r2SCAN+D3(BJ) predicts that indium monoselenide [C2/m] (remark: doubtful: it relaxed to a cell whose proportions differ from the given one's by over 8%) has a hole conductivity effective mass (directional harmonic mean) of 0.316 m_0. Experiment gives InSe (gamma-rhombohedral, R3m) a hole mass of 0.17 m_e (along c, quoted measured value from earlier work).
r2SCAN+D3(BJ) gives BClBrI [P21/m] (remark: doubtful) a hole conductivity effective mass (directional harmonic mean) of 2.634 m_0.
r2SCAN+rVV10 gives C10H10Br2N2Pd [C2/m] (remark: doubtful) a hole conductivity effective mass (directional harmonic mean) of 4.198 m_0.
MS2 predicts that Ga2SiSe [Aem2] has a hole conductivity effective mass (directional harmonic mean) of 0.328 m_0.
LDA gives Sc2Se2Te [Immm] (+0.5% biaxial strain in the (001) plane) (remark: doubtful: the gap is so narrow that the bands may be inverted) a hole conductivity effective mass (directional harmonic mean) of 0.200 m_0.
LDA predicts that α-O [C2/m] (-4.5% biaxial strain in the (100) plane) (remark: doubtful) has a hole conductivity effective mass (directional harmonic mean) of 4.185 m_0.
HSE gives barium aluminate [P6322] (+1.2% axial strain in the [0001] direction) (remark: doubtful) a hole conductivity effective mass (directional harmonic mean) of 2.067 m_0.
LDA+U predicts that K2MnF5 [P4/mmm] (remark: not the ground state; doubtful) has a hole conductivity effective mass (directional harmonic mean) of 1.445 m_0.